{"compound": "tin", "space_group": "Pm3̄m", "method": "PBE+SOC", "electronic DOS in a window of about ±0.2 eV centered on the Fermi energy [states/eV per atom]": 0.531, "average Fermi velocity [10⁵ m/s]": 13.34}
{"compound": "Al₂SeS", "space_group": "P3̄m1", "system": "ordered P3m1 structure with 0% unlike-atom pairs", "method": "r2SCAN+D4", "remark": "doubtful: it includes the strain energy of another functional's geometry", "total energy with respect to the P6̄m2 configuration with 33% unlike-atom pairs [meV atom⁻¹]": -0.078}
{"compound": "PbTl₂GeTe₂", "system": "two-dimensional structure, uniaxial strain εxx = -2.4%, x ∥ shortest lattice vector", "method": "DFT (PBE)", "remark": "doubtful", "work function φ [eV]": 5.0}
{"compound": "NbCu5", "space_group": "P6322", "method": "r2SCAN meta-GGA", "density [g/cc]": 8.926, "mean distance to the closest neighbouring atom [angstrom]": 2.564, "lattice parameter a [angstrom]": 4.519, "cell length c [angstrom]": 8.638, "⟨dNN⟩ (Nb site, 12-fold coordination) [angstrom]": 2.629}
{"compound": "Mn2Ni4InGa", "space_group": "R-3m", "system": "-3.6% uniaxial strain along [1-100]", "experiment": "unstrained Mn2Ni4InGa (alloy, Fm-3m): saturation moment per atom = 1.034 μB (6 K, SQUID magnetometry)", "method": "DFT (PBEsol)", "total magnetic moment per atom [μ_B/atom]": 1.0}
{"compound": "Ga2AlSbAs2", "space_group": "Imm2", "method": "BLYP+D3", "calculated bandgap [eV]": 0.2}
{"compound": "orthorhombic indium monosulfide", "space_group": "Pnnm", "system": "starting from orthorhombic Pnnm", "method": "DFT (PBEsol)", "bulk elastic modulus [GPa]": 33}
{"compound": "Sc₄InN₅", "space_group": "R3̄m", "system": "(0001) biaxial strain, ε = +1.5%", "method": "DFT (PBEsol)", "lattice parameter a [angstrom]": 3.246, "cell length c [angstrom]": 38.56, "density [g/cc]": 5.163, "mean distance to the closest neighbouring atom [angstrom]": 2.262, "shortest center-to-vertex distance in the N coordination polyhedron [angstrom]": 2.240, "distance from nitrogen to the furthest atom in its first coordination sphere [angstrom]": 2.318}
{"compound": "HfZr2RuN2", "space_group": "Amm2", "method": "DFT (PBE)", "remark": "doubtful: it includes the strain energy of another functional's geometry", "formation energy per atom [eV per atom]": -0.9}
{"compound": "Ta₂NbCN₂", "space_group": "Pm", "system": "uniaxially strained by +0.75% along [010]", "method": "DFT (PBE)", "electronic DOS in a window of about ±0.2 eV centered on the Fermi energy [states/eV per atom]": 0.228, "E_strain [meV atom⁻¹]": 1.181, "uniaxial stress (tension positive) [GPa]": 4.320}
{"compound": "TiMoAl", "space_group": "P3m1", "method": "DFT (PBE)", "softest optical mode frequency at q = 0 (negative if unstable) [1/cm]": -56.23}
{"compound": "In₂GaAlO₆", "space_group": "Cm", "system": "-3% biaxial strain in (001), no Poisson relaxation", "method": "HSE06@PBE", "calculated bandgap [eV]": 3.5}
{"compound": "Eu₁₀Ru₆Ga₃Al", "space_group": "R3", "method": "PBE+U", "lattice parameter a [angstrom]": 14.20, "cell length c [angstrom]": 8.723}
{"compound": "InPbSe₂", "space_group": "P4/mmm", "method": "r2SCAN meta-GGA", "average volume per atom [Å³/atom]": 28}
{"compound": "Cd₃F₂Br₂Cl₂", "space_group": "Fmmm", "method": "DFT-LDA", "calculated bandgap [eV]": 2.2}
{"compound": "awaruite (FeNi₃)", "system": "uniaxially strained by +1% along [001]", "experiment": "unstrained FeNi3 (Pm-3m): volume = 11.14 Å³/atom (diffraction)", "method": "EAM (force field)", "average volume per atom [Å³/atom]": 10}